First-principles data

formula & symmetry & case & theory & remark & result & lab value \\
\hline
GaAl$_2$Zn$_3$Au$_3$Ta$_3$ & P$\bar{1}$ & - & PET-OMat-S (machine-learned potential) & - & lowest Γ-point phonon frequency excluding acoustic modes (imaginary reported as negative) 49.39 cm-1 & - \\
C$_6$H$_3$Cl$_2$NO$_2$ & P2$_1$/m & - & r²SCAN+D3(BJ) & - & lowest Γ-point phonon frequency excluding acoustic modes (imaginary reported as negative) 21.93 cm-1 & - \\
beta-O & R$\bar{3}$m & +2% biaxial strain in the (0001) plane, other dimensions held & rVV10 & - & net spin moment 1.00 μB per atom & - \\
CaC2N2S2 & C2/c & - & DFT-PBEsol & - & average volume per atom 16.7 A^3/atom & volume = 17.37 Å³/atom (diffraction) \\
Co$_3$Rh & P$\bar{6}$m2 & - & rVV10 & - & heat of formation 0.06 eV atom⁻¹ & - \\
Al$_2$FeZr$_4$O & P$\bar{3}$m1 & - & SevenNet-l3i5 (machine-learned potential) & - & elastic stiffness constant C$_{11}$ 164.3 GPa; elastic stiffness constant C$_{12}$ 111.6 GPa; elastic stiffness constant C$_{13}$ 85.70 GPa; elastic stiffness constant C$_{33}$ 251.8 GPa; elastic stiffness constant C$_{44}$ -82.23 GPa & - \\
Co$_4$Ti$_3$ & I4/mmm & - & AM05 & - & N(E) within ~0.2 eV of E$_F$ 1.320 states/eV per atom; spin polarisation near the Fermi level -39.21 %; maximum atom-resolved spin moment 1.184 μ_B & - \\
Sn$_2$InNi$_4$Sb & I4/mmm & - & DFT (r2SCAN) & - & lattice constant a 5.203 angstrom; cell length c 10.47 angstrom; density 8.302 g/cm^3; ⟨d$_{NN}$⟩ 2.598 angstrom & - \\
C$_8$H$_6$S$_2$ & P2$_1$/c & +1.5% uniaxial strain along [001] & HLE17 & - & electron effective mass 3.86 m0 & - \\
MnAs & Pnma & on the lattice of MnP & HSEsol & - & calculated energy band gap 0.00 eV & unstrained MnAs (P63/mmc): band gap = 0 eV (metallic, no gap) \\
Ti$_3$LuC$_3$ & Cc & - & SevenNet-l3i5 (machine-learned potential) & - & lowest Γ-point phonon frequency excluding acoustic modes (imaginary reported as negative) 82.70 cm-1 & - \\
Ni$_5$Co$_4$Mo$_3$ & P4/mmm & - & vdW-DF2 & doubtful: it includes the strain energy of another functional's geometry & heat of formation 0.15 eV atom⁻¹ & - \\
CO$_2$ & P4$_2$/mnm & - & DFT (LDA) & without LO-TO splitting & highest Γ-point phonon frequency 2389 cm-1 & CO2 (alpha-CO2 (cubic), Pa-3): highest zone-centre phonon = 2344 cm⁻¹ (film, 65 K, infrared transmission spectroscopy) \\
C$_{16}$H$_4$F$_{10}$N$_4$ & P$\bar{1}$ & at 1 GPa & r²SCAN+D3(BJ) & - & average volume per atom 10.0 A^3/atom & C16H4F10N4 (P-1) at ambient pressure: volume = 10.82 Å³/atom (100 K, diffraction) \\
AlInS$_2$ & I4/mcm & - & hybrid DFT (HSE06) & doubtful: it includes the strain energy of another functional's geometry & heat of formation -0.93 eV atom⁻¹ & - \\
RbUO3Cl & P21/m & +3% uniaxial strain along [100] & DFT (r2SCAN) & - & static dielectric constant ε$_0$ 9.9 & - \\
Cu$_4$Ti$_3$ & I4/mmm & +1.5% uniaxial strain along [110] & DFT-PBEsol & - & N(E) within ~0.2 eV of E$_F$ 0.558 states/eV per atom; spin polarisation near the Fermi level 4.33 %; maximum atom-resolved spin moment 0.212 μ_B; E$_{strained}$ − E$_{unstrained}$ 1.829 meV atom⁻¹; uniaxial normal stress (compression negative) 3.425 GPa & unstrained Cu4Ti3 (I4/mmm): ordered moment = 0.17 μB (single crystal, for Ti, 5 K, single-crystal neutron diffraction) \\
ScOI & Pmmn & - & r²SCAN+D3(BJ) & - & electron effective mass 1.38 m0 & - \\
Ga$_2$Al$_2$S$_5$Se & C2 & - & B1WC & - & calculated smallest direct gap 2.253 eV & - \\
Ba$_3$GeTe$_4$ & P4/mmm & - & DFT-PBEsol & - & electron effective mass 0.18 m0 & - \\
C2H2N6O4 & P21/c & at 4 GPa & HSE06+D3(BJ) & - & electron effective mass 4.70 m0 & - \\
Sn$_2$Sr$_3$GeF$_{18}$ & R32 & - & hybrid DFT (HSE06) & - & photon energy at which the absorption coefficient reaches 10 μm⁻¹ 8.780 eV; spectral reflectance at 589 nm 2.539 %; refractive index at 589 nm 1.379; 589 nm extinction coefficient 0.000; refractive index at 193 nm 1.452; 193 nm extinction coefficient 0.000 & - \\
Zn$_3$Au$_2$Sc$_2$ & C2/m & -1.2% biaxial strain in the (100) plane & DFT-PBEsol & - & N(E) within ~0.2 eV of E$_F$ 0.543 states/eV per atom; E$_{strained}$ − E$_{unstrained}$ 2.443 meV atom⁻¹; mean biaxial stress (tension positive) -1.795 GPa & - \\
Sn$_2$NbSe$_2$S$_4$ & C2/m & +1.5% biaxial strain in the (001) plane & HSE06+D3(BJ) & - & calculated energy band gap 0.00 eV & - \\